MgPtAgGa (space group F-43m, No. 216) / HISS / DOS near E_F (about ±0.2 eV) 0.241 states/eV per atom / Fermi-surface average of v_F 13.71 10⁵ m/s
In3Al3P2Sb4 (space group P1, No. 1), neutral P on the Al site (site 1 of 3), 24-atom cell, from the pure elements / PBEsol / energy of formation 1.8 eV
LaCu2Zn4 (space group I4/mmm), (101) surface, 12.1 Å film / HSEsol / calculated VBM–CBM gap 0.0 eV
WSSe (space group Pnnm, No. 58), 2D sheet, 1 layer / HSE06+D3 / calculated minimum direct band gap 2.308 eV; vs measured: WSSe (alloy, P63/mmc): optical gap = 1.77 eV (1 layer, micro-photoluminescence peak)
TaIr (space group Pmma), W substituting for Ir (site 1 of 2), 1 in 12 / BLYP / DOS near E_F (about ±0.4 eV) 0.788 states/eV per atom
KNaZnO2 (space group C2/c) / PBEsol / volume per atom 15 A^3/atom; vs measured: KNaZnO2 (P21/c): volume = 15.13 Å³/atom (diffraction)
Heusler HfPd2Sn (space group Fm-3m, No. 225) / r2SCAN / DOS near E_F (about ±0.4 eV) 0.375 states/eV per atom
PbZnSe2 (space group P63mc, No. 186), 2D sheet, 1 layer / HSE06 / calculated minimum direct band gap 1.087 eV
Ag3BiO4 (space group P-43n, No. 218) / r2SCAN / calculated VBM–CBM gap 0.0 eV
211 MAX phase V2AlC, Ge substitutional on C, 1 in 8 / PBEsol / DOS near E_F (about ±0.4 eV) 0.607 states/eV per atom
Zr2In (0 0 1) (space group C2/m, No. 12), 13.8 Å film / HSE06 / workfunction 3.6 eV
La3Y5S8 (space group R-3m), neutral Y vacancy (site 2 of 3), 32-atom cell, from the pure elements / HSE06 (remark: doubtful: it includes the strain energy of another functional's geometry) / energy of formation 1.0 eV
W4Ag (space group I4/m, No. 87) / LDA / DOS near E_F (about ±0.4 eV) 0.799 states/eV per atom
BaInP, (100)-oriented film, about 8 Å thick (on the ordered crystal's own axes) / HSEsol / workfunction 3.4 eV
Pd8InAl2 (1 0 0) (space group C2/m, No. 12), 19.3 Å film / HSE06 / DOS near E_F (about ±0.2 eV) 0.304 states/eV per atom
In3Au (space group Fm-3m, No. 225) / WC / DOS near E_F (about ±0.4 eV) 0.408 states/eV per atom / highest Γ-point phonon frequency of the simulation cell 108.3 cm-1
Zn2Ge2Sb3P (space group C2, No. 5) / PBEsol / ΔE_f 0.0 eV per atom
V3Mo3Sn2 (space group R32, No. 155), neutral vanadium vacancy defect, 32-atom cell, from the pure elements / PBEsol / energy of formation 2.7 eV
InAl3As2Sb2 (space group P-4m2, No. 115) / DD-RSH-CAM / calculated largest gap near E_F 1.513 eV / calculated energy separation between the highest filled and lowest empty states 1.513 eV
NbSn2S6 (space group C2/m) / r²SCAN-L (remark: doubtful: it includes the strain energy of another functional's geometry) / ΔE_f -0.7 eV per atom
La3Pd2CuAl3 (space group P31m), Y substituting for La, 1 in 9 / r2SCAN / DOS near E_F (about ±0.4 eV) 0.497 states/eV per atom
Ga3AlP2NAs (space group Pm, No. 6) / r2SCAN / ΔE_f -0.4 eV per atom
Y8SiTe3Se3 (space group R-3m, No. 166), neutral Si interstitial, 30-atom cell / rev-vdW-DF2 / DOS near E_F (about ±0.4 eV) 0.428 states/eV per atom
Nb3S4 (space group P63/m, No. 176), O substitutional on S (6-fold site), 1 in 16 / LDA (remark: doubtful: it includes the strain energy of another functional's geometry) / substitution energy E_sub -0.9 eV